compound & space group & case & measured & functional & volume [Å³ per atom] \\
\hline
Co3Al4 & C2/m & - & - & DFT (PBEsol) & 12.4 \\
Y2CoAl8 & P4/mmm & - & - & SevenNet-0 (machine-learned potential) & 18.0 \\
Ga3AlAs4 & P-4m2 & - & - & DFT (PBEsol) & 22.7 \\
cubic KAlO2 & - & - & KAlO2 (Pbca): volume 14.35 Å³/atom (diffraction) & PET-MAD-S 1.6 (machine-learned potential) & 15.9 \\
MgSnO2 & P4mm & - & - & PBE+D3(BJ) & 17.1 \\
Li2MgSb2O7 & I4/mmm & at 9 GPa & - & DFT (PBE) & 10.9 \\
Bi4SSeTe4 & C2/m & at 2 GPa & - & GFN1-xTB (tight binding) & 27.1 \\
AlBNAs & P-6m2 & at 4.5 GPa & - & PBE+D3 & 13.9 \\